DFT results

With HSE06 hybrid DFT, we obtain for Ge7C9 (P3m1) a computed E_gap of 0.2 eV.
With PET-OMAD-S (machine-learned potential), we obtain for Cu₆In₂N (No. 225) (remark: without LO-TO splitting) an ω_max(Γ) of 398 cm⁻¹.
Calculations on Ag₃PO₄ (No. 164) (uniaxial [112̄0] strain of +1%) with DFT (PBEsol) yield a lowest optical phonon frequency at Γ (imaginary shown as negative) of 37.59 cm⁻¹.
Calculations on Ba₂AlTaO₆ (No. 225) with vdW-DF-cx yield a computed E_gap of 3.6 eV.
Calculations on RbIrS₂ (No. 166) with PET-MAD-S 1.6 (machine-learned potential) yield a bulk modulus of 74 GPa.
Calculations on Ca₂Co₃Ag (No. 166) with HSE06 hybrid DFT yield a lowest optical phonon frequency at Γ (imaginary shown as negative) of 100.7 cm⁻¹.
Calculations on NaIrTe₂ (No. 194) (+0.75% equibiaxial strain in (0001)) with PET-OMat-S (machine-learned potential) yield a strain energy of 1.111 meV per atom and an average in-plane stress (tensile positive) of 0.918 GPa.
Calculations on FrYTe₂ (No. 194) with DFT (PBEsol) yield an atomic volume of 39 Å³ per atom.
With MS-PBEl, we obtain for VTa4TiC6 (P-3m1) an enthalpy of formation of -0.6 eV per atom.
Calculations on Sr2IrNi (R3m) with HSE06+D3(BJ) yield an atomic volume of 28 Å³ per atom.
Calculations on CaLaCoNi (No. 38) with r2SCAN meta-GGA yield an atomic volume of 22 Å³ per atom.
Calculations on Ba₂OsBiO₆ (No. 148) with HSE06 hybrid DFT (remark: not the ground state) yield a cell parameter a of 6.024 Å, a unit-cell edge length c of 14.57 Å, a crystal density of 8.374 g/cm^3, a mean NN distance of 2.157 Å, a shortest Ba–neighbor distance in the first coordination shell of 2.755 Å and a maximum first-shell bond length around barium of 3.038 Å.
Calculations on scheelite-type YVO₄ with TM yield an enthalpy of formation of -3.1 eV per atom.
Calculations on α-V2O5 (Pmmn) (+1.5% shear strain between [010] and [100]) with DFT (PBEsol) yield a strain energy of 0.377 meV per atom and a shear stress σs of 0.636 GPa.
With HSE06+D3(BJ), we obtain for ZrTiHfS₆ (No. 8) a computed E_gap of 1.0 eV.
Measurements on NbAu2 (P6/mmm) at ambient pressure find a volume of 16.69 Å³/atom (diffraction). Calculations on NbAu2 (P6/mmm) (at 8 GPa) with LAK yield an atomic volume of 17 Å³ per atom.
With r2SCAN meta-GGA, we obtain for ordered WRu₃Al₁.₅Ga₀.₅ (No. 107) a density of electronic states g(E) within roughly 0.4 eV on either side of the Fermi level of 0.494 states/eV per atom.
Calculations on ordered Si₀.₅Ge₀.₁₂₅Sn₀.₃₇₅ (No. 8) (uniaxial [100] strain of -2%) with r2SCAN meta-GGA yield an atomic volume of 25 Å³ per atom.
With r2SCAN meta-GGA, we obtain for Pb2SnZnSe4 (Pm) (remark: doubtful) a hole effective mass (harmonic mean over directions) of 0.550 m_e.
With WC, we obtain for LiRhS₂ (No. 164) an electron band mass of 0.59 m_e.
Calculations on NaCaLuH₆ (No. 174) (-1.5% biaxial (0001) strain at constant perpendicular cell length) with DFT (PBEsol) yield a strain energy of 1.872 meV per atom and an average in-plane stress (tensile positive) of -1.958 GPa.
With r2SCAN-L, we obtain for TaCo2Ni (P4/mmm) an enthalpy of formation of -0.2 eV per atom.
Calculations on LuPd₂Ge₂ (No. 139) with HSE06 hybrid DFT yield a computed E_gap of 0.0 eV.
Calculations on ordered BeHg₀.₅Zn₀.₅Te₂ (No. 156) with DFT (PBEsol) yield a lowest optical phonon frequency at Γ (imaginary shown as negative) of 21.31 cm⁻¹.
With PET-OMAD-S+D3(BJ) (machine-learned potential), we obtain for ordered Hg₀.₂Zn₀.₈Se₀.₈Te₀.₂ (No. 44) an atomic volume of 24 Å³ per atom.
Calculations on Pb₂IrBiO₆ (No. 148) with DFT (PBEsol) yield a density of electronic states g(E) within roughly 0.2 eV on either side of the Fermi level of 0.512 states/eV per atom, a polycrystalline shear modulus in the Voigt-Reuss-Hill approximation of 42.93 GPa, a Young's modulus (Voigt–Reuss–Hill average) of 114.8 GPa, a Poisson's ratio (Hill) of 0.337, a polycrystalline longitudinal sound velocity of 4.066 km/s and a vt (polycrystal) of 2.015 km/s.
With DFT (PBEsol), we obtain for CsRbHfCl₂I₄ (No. 8) a computed E_gap of 2.3 eV.
With r2SCAN meta-GGA, we obtain for CoN (No. 216) (remark: without LO-TO splitting) an ω_max(Γ) of 643 cm⁻¹.
With PET-MAD-S 1.6 (machine-learned potential), we obtain for ordered Ga₀.₅Al₀.₅BN₂ (No. 160) (+2% biaxial (0001) strain at constant perpendicular cell length) a strain energy of 12.26 meV per atom and an average in-plane stress (tensile positive) of 11.22 GPa.
With r2SCAN meta-GGA, we obtain for Ti₄B₂PSe (No. 187) a crystal density of 4.820 g/cm^3, a mean NN distance of 2.337 Å, a cell parameter a of 3.326 Å, a unit-cell edge length c of 11.62 Å and a mean distance between the boron site and the 6 closest atoms of 2.269 Å.
With HSE06 hybrid DFT, we obtain for LaNbS4 (C2/c) a computed E_gap of 1.0 eV.
Calculations on CsAlSeS (No. 40) (uniaxial [001] strain of +1%) with TM yield an atomic volume of 35 Å³ per atom.